r2SCAN+rVV10 predicts that lithium metavanadate (R3) has a volume of 10.5 A^3/atom.
DFT-r2SCAN predicts that YMgCo3Si (R3) has a volume of 14.7 A^3/atom.
r2SCANh predicts that magnesium metastannate (R32) has a volume of 11.1 A^3/atom.
r2SCAN+rVV10 gives B2SeS2 (Cm) a volume of 25.0 A^3/atom.
r2SCAN+rVV10 gives Ba3SrB8O16 (Pnc2) a volume of 13.4 A^3/atom.
r2SCAN+rVV10 gives CsAuO2 (Cmcm) a volume of 23.7 A^3/atom.
DFT-PBE predicts that YMnGa (P4/nmm) has a volume of 20.3 A^3/atom.
When LuPt3 (Pm-3m) is measured, the volume is 16.33 Å³/atom (diffraction). DFT-r2SCAN gives AuCu3-type LuPt3 a volume of 16.6 A^3/atom.
DFT-r2SCAN predicts that BaCu3InS4 (Ama2) has a volume of 21.1 A^3/atom.
DFT-PBEsol gives Ti4FeGe3 (I4/mcm) a volume of 14.6 A^3/atom.
r2SCAN+rVV10 predicts that TiOSe (P4/nmm) has a volume of 15.1 A^3/atom.
r2SCAN+U+rVV10 predicts that Be2CoBO3F3 (Cm) has a volume of 8.7 A^3/atom.
Experiment gives Ga(NO2)(NO3)4 (C2) a volume of 12.78 Å³/atom (173 K, diffraction). r2SCAN+rVV10 gives Ga(NO2)(NO3)4 (C2) a volume of 12.1 A^3/atom.
r2SCAN+rVV10 predicts that double perovskite Cs2BiCuCl6 (Fm-3m) has a volume of 28.2 A^3/atom.
DFT-PBE gives lithium hydrogen selenide (R-3) a volume of 23.2 A^3/atom.
DFT-r2SCAN predicts that TaVW2B6 (Amm2) has a volume of 9.2 A^3/atom.